First-principles data

r2SCAN+rVV10 run on C10H10Cl2HgN6O2 (space group No. 2), at 1.5 GPa finished: average volume per atom = 10.0 Å³ per atom [experimental value: C10H10Cl2HgN6O2 (P-1) at ambient pressure: volume = 11.54 Å³/atom (298 K, diffraction)]
DFT (PBEsol) run on VCrPt6 (space group No. 123), -0.75% biaxial strain in the (001) plane finished: average volume per atom = 14.3 Å³ per atom